Compound	Symmetry	lab value	Method	Remark	Bulk modulus B<sub>0</sub> [GPa]
Cs<sub>2</sub>PdH<sub>6</sub>	Fm-3m	-	r2SCAN	-	13
TiMnFeCo	F-43m	-	SevenNet-0 (machine-learned potential)	-	133
Ti<sub>2</sub>TaMoC<sub>3</sub>	P-1	-	PET-MAD-S 1.6 (machine-learned potential)	-	193
CdAt<sub>2</sub>	R-3m	-	PET-MAD-S 1.6+D3(BJ) (machine-learned potential)	-	18
La<sub>4</sub>SbN<sub>2</sub>	Cmcm	-	SevenNet-l3i5 (machine-learned potential)	-	80
MnNiCu<sub>2</sub>	I-4m2	-	PET-OMat-S (machine-learned potential)	-	138
antiperovskite Ti<sub>3</sub>TlC	-	-	HSEsol	-	176
Zr<sub>2</sub>Pd<sub>2</sub>Au	Cmcm	-	PET-OMat-S (machine-learned potential)	-	134
TaNbN<sub>2</sub>	P3m1	-	MACE-MPA-0 (machine-learned potential)	-	342
MnFe<sub>2</sub>Ni	P-6m2	-	PBEsol	doubtful	256
Fe4Pd5	I4/mmm	-	MACE-MPA-0 (machine-learned potential)	-	162
VCr<sub>3</sub>Pt<sub>12</sub>	Im-3m	-	PBEsol	-	268
Ti<sub>3</sub>Ru<sub>2</sub>	P4/mmm	-	PBEsol	-	196
Pt<sub>2</sub>Pd<sub>3</sub>Cu	P4/mmm	-	r2SCAN	-	209
Ba<sub>3</sub>Sr<sub>2</sub>In<sub>4</sub>	P-3m1	-	MACE-MPA-0 (machine-learned potential)	-	20
VIrGa	P-62m	-	PBEsol	-	234
Nb2Mo3	C2/m	-	PET-OMat-S (machine-learned potential)	-	219
Na2AgCl3	I4/mmm	-	PET-MAD-S 1.6 (machine-learned potential)	-	35
CsCo<sub>2</sub>P<sub>2</sub>	I4/mmm	-	PBEsol	-	62
CrTiHfN<sub>3</sub>	P3m1	-	PBEsol	not the ground state	278
Mo<sub>2</sub>Ga<sub>2</sub>C	P6<sub>3</sub>/mmc	bulk modulus = 139 GPa (synchrotron X-ray diffraction in a diamond anvil cell)	PET-MAD-S 1.6 (machine-learned potential)	-	157
Hg2SiGeS2	Pc	-	PET-OMAD-S (machine-learned potential)	-	25
RhCo<sub>4</sub>	P-6m2	-	PBEsol	-	244
Ti<sub>2</sub>ZrNi<sub>4</sub>Si<sub>4</sub>	Immm	-	PET-OMat-S (machine-learned potential)	-	166
BaSrSbCl	R3m	-	PBEsol	-	23
CoCu<sub>3</sub>In<sub>6</sub>	P3m1	-	PBEsol	-	91
Li<sub>4</sub>Sn<sub>2</sub>SO<sub>5</sub>	Cm	-	MACE-MPA-0+D3(BJ) (machine-learned potential)	-	54
Hf<sub>3</sub>ZrMn<sub>4</sub>Rh<sub>4</sub>Ge<sub>4</sub>	P-43m	-	PBEsol	-	210
Au2Cu3In	P-62m	-	PBEsol	-	139
MnV<sub>4</sub>PtC<sub>2</sub>	Immm	-	PBEsol	-	283
AgCdGaTe<sub>2</sub>Se	Cc	-	PET-OMat-S (machine-learned potential)	-	40
CoCuAl2	Cmme	-	r2SCAN	-	164